Calculated properties

- lithium oxide in Pnma, No. 62, +1.6% uniaxial strain along [100], other dimensions held: HSE calculated band gap 7.4 eV [observed: unstrained Li2O (Fm-3m): band gap = 8.0 eV]
- NaLi3Cl2I2 in C2, No. 5: r²SCAN mean distance from Li to its 2 nearest neighbours 2.387 Å, mean distance from Na to its 2 nearest neighbours 2.685 Å
- copper(II) sulfide in P6_3mc, No. 186: GGA-PBEsol volume 17 Å³ per atom [observed: CuS (P63/mmc): volume = 16.97 Å³/atom (diffraction)]
- K3Ta2PO9 in P-3m1, No. 164: r²SCAN (remark: without LO-TO splitting) top optical phonon 915 cm⁻¹